compound, space group, system, method, result, lab value
CuLa2SbSe5, Pnma, -, HSE06, calculated band-gap energy 1.1 eV, -
Li2H, R-3m, -, optB86b-vdW, E_f -0.3 eV/atom, -
Zn2AsI, Pmmn, -, r2SCAN+rVV10, volume 26 Å³/atom, -
Ti5ScN6, C2/m, -, r²SCAN, room-temperature resistivity 24 μΩ·cm, -
3R-InSe, -, -, r2SCAN+rVV10, density 5.47 g/cc; ΔE vs. competing phases -42 meV atom⁻¹; atomization energy per atom 3.33 eV/atom, density = 5.59 g/cm³ (rhombohedral)
Ra7BaPd2Te2, P21/m, -, r2SCAN+rVV10, volume 53 Å³/atom, -
ZnSc2N, P4/nmm, -, r²SCAN, maximum magnetic moment on an individual atom 0.31 Bohr magnetons; saturation magnetization 0.21 T; absolute spin polarisation at the Fermi level 45 %, -
V3Sr2Ba2TlO12, R-3m, -, HSE06, calculated band-gap energy 4.7 eV, -
Tm5S7, C2/m, -, r²SCAN, net transport spin polarization along the majority-spin direction 0.00 %; minimum plasma frequency over all directions 0.97 eV; largest principal plasma frequency 3.44 eV; ρλ product 61.7 10⁻¹⁶ Ω m²; product of bulk resistivity and mean free path along the most favourable axis 27.6 10⁻¹⁶ Ω m²; ρλ along the worst axis 295.7 10⁻¹⁶ Ω m², -
Zr2Ge, I4/mmm, -, PBEsol, net magnetization 0.0 Bohr magnetons per atom, -
InAuO2, R-3m, -, HSE06, calculated band-gap energy 1.1 eV, -
Mo4P3Te2, R3m, -, optB88-vdW, volume 18 Å³/atom, -
AlLiO2, I-42d, temperature: 300, Boltzmann equation in r2SCAN, "isotropic average of the lattice thermal conductivity at room temperature at the r2SCAN level 30.0 W/mK; r2SCAN BTE phonon thermal conductivity κph in the direction of poorest heat conduction at room temperature 26.27 W/mK; κL,max/κL,min at room temperature (r2SCAN, BTE) 1.43; mean fractional phonon linewidth at room temperature from r²SCAN Boltzmann transport calculations 0.70 %; Wigner coherence term as a fraction of the total lattice thermal conductivity at room temperature (r2SCAN, Boltzmann transport) 2.00 %", "AlLiO2 (P41212): thermal conductivity = 13.5 W/(m K) (300 K, experimental value quoted from Ortiz et al.)"
Re2OsAl2, I4/mmm, (001) surface, r²SCAN, surface energy σ 2.7 J/m², -
ErRbSbF7, Cmcm, gap: G0W0, "derived from HSE06, and from the Bethe-Salpeter equation (on r2SCAN's bands, from G0W0's gap), with any spin-orbit correction", "optical gap (first bright exciton, SOC-corrected) 6.10 eV", -
NiCoSi, C2/m, no spin, r²SCAN, volume 10 Å³/atom, -